{"compound": "zincblende gallium antimonide", "system": "shear strain of +4.5% between the [110] and [001] directions", "method": "PBEsol", "calculated E_g [eV]": 0.00, "experimental value": "unstrained GaSb (zincblende, F-43m): band gap 0.81 eV (4 K)"}
{"compound": "AlPS3", "space_group": "C2/m", "method": "PET-OMAD-S+D3(BJ) (machine-learned potential)", "Voigt–Reuss–Hill shear modulus [GPa]": 15.36, "Hill-averaged Young's modulus [GPa]": 39.32, "maximum phonon frequency at Γ (simulation cell) [cm⁻¹]": 501.4, "isotropic Poisson ratio (VRH)": 0.280}
{"compound": "Al1 Ca2 O6 Ta1", "space_group": "Fm-3m, no. 225", "method": "HSE06", "calculated smallest direct gap [eV]": 5.244, "hole eff. mass (directional harmonic avg.) [mₑ]": 1.097}
{"compound": "Co4 Fe3 Ge1", "space_group": "P4/mmm, no. 123", "method": "PBEsol+DMFT", "maximum dynamically screened moment of a d shell in the paramagnetic state [μ_B]": 2.551, "maximum equal-time d-shell moment [μ_B]": 2.767}
{"compound": "Al2 Ga2 In3 Sb7", "space_group": "R3m, no. 160", "method": "HSE06", "calculated E_g [eV]": 0.40}
{"compound": "Mg1 Pb1 S4 Sn1 Zn1", "space_group": "P2/m, no. 10", "system": "uniaxial strain ∥ [010]: +1.2%", "method": "r2SCAN", "first-shell Pb bond distance (max.) [Å]": 2.948, "strain averaged over the two transverse directions [%]": -0.394}
{"compound": "L21 MnCo2Sn", "system": "+3% equibiaxial strain in (001), other strain components zero", "method": "HSE06", "remark": "doubtful", "min. optical phonon freq. at Γ (imag. as negative) [cm⁻¹]": 141.8}
{"compound": "C3 Mo1 Zr2", "space_group": "P3m1, no. 156", "method": "PBEsol", "heat of formation [eV/atom]": 0.02}
{"compound": "Zn2RhCu", "space_group": "P4mm", "method": "WC", "volume [Å^3/atom]": 13.1}
{"compound": "In1 N4 Sc3", "space_group": "I4/mmm, no. 139", "method": "vdW-DF-C09", "calculated smallest direct gap [eV]": 0.644}
{"compound": "arsenic selenide", "space_group": "P-3m1, no. 164", "method": "HSE06+D3(BJ)", "calculated E_g [eV]": 0.78, "experimental value": "As2Se3 (amorphous): optical gap 1.76 eV (298 K, Tauc gap)"}
{"compound": "CSi4", "space_group": "C2/m", "method": "PBEsol", "volume [Å^3/atom]": 15.5}